Compound  Symmetry  Case  Functional  Remark  Result  measured
LiO (lithium peroxide)  P4₂/mnm, no. 136  +0.8% uniaxial strain along [100]  rSCAN  -  computed E_g^dir 4.383 eV  unstrained LiO (P63/mmc): optical gap = 3.0 eV (powder, 295 K, UV/Vis diffuse reflectance)
ordered Ti₀.₅Hf₀.₅N  R3̄m, no. 166  -  DFT (LDA)  -  mean density of states in a window of roughly ±0.2 eV centred on E_F 0.376 states/eV per atom; average Fermi velocity 6.737 10⁵ m/s  -
Ta2NbGe2  P4/mbm  -  DFT-PBEsol  -  cell volume per atom 16.3 Å3/atom  -
NbWVC3  Amm2  -  HISS  -  cell volume per atom 10.2 Å3/atom  -
NiFe₅  P4/mmm, no. 123  +3% uniaxial strain along [001], other dimensions held  LDA+SOC  not the ground state  computed bandgap 0.00 eV  -
Al₂Cu₃Ag₂  C2/m, no. 12  -1% uniaxial strain along [001]  DFT-HSE06  -  computed bandgap 0.00 eV  -
PtRbO₆I  P312, no. 149  -  DFT-r2SCAN  without LO-TO splitting  highest Γ-point phonon frequency 666 cm-1  -
Zn₂BeCdO₄  I4̄2m, no. 121  -  PBE0  -  computed bandgap 3.42 eV  -